| crystal | space group | case | method | net spin moment [Bohr magnetons per atom] | lab value |
|---|---|---|---|---|---|
| NiFe | P-6m2 | sheared by +1.5% between the [1-100] and [0001] axes | optB88-vdW | 1.55 | unstrained NiFe (alloy, Fm-3m): saturation moment per atom = 1.64 μB (magnetic induction) |
| Ni2Hg3Ge | Fd-3m | - | DFT (PBE) | 0.00 | - |
| VNbS4 | - | sheet | WC | 0.24 | - |
| fct FePt | - | - | r2SCAN meta-GGA | 1.74 | net moment = 1.7 μB/atom |
| GdPt2C | P6_222 | - | PBE+U | 1.77 | - |
| Fe5Mn3 | Im-3m | - | SCAN | 1.87 | - |
| FeNiB2 | Amm2 | -1% uniaxial deformation along [010] | DFT (PBEsol) | 0.21 | - |
| CaCu5-type LaNi5 | - | - | DFT (PBE) | 0.24 | - |
| NiV2O3F6 | Cc | - | PBE+U | 0.17 | - |
| Fe2CoPd | Cmmm | - | DFT (PBEsol) | 1.86 | - |
| Fe4Co3Pt | Cmmm | - | DFT (PBE) | 2.15 | - |
| FeCo5Pt6 | Cmmm | -1.5% isotropic strain within the (001) plane | DFT (PBE) | 1.21 | - |
| CoCuAl2 | P4/mmm | - | DFT (PBE) | 0.05 | - |
| Ni2MnGa | I4/mmm | +1.5% uniaxial deformation along [100] | DFT (PBEsol) | 1.01 | unstrained Ni2MnGa (Fm-3m): saturation moment per atom = 1 μB (bulk samples) |
| HfNi12Ga3 | P4/mmm | -1% isotropic strain within the (001) plane | DFT-LDA | 0.01 | - |
| CoCu | P-6m2 | +1% uniaxial deformation along [11-20] | DFT-LDA | 0.79 | - |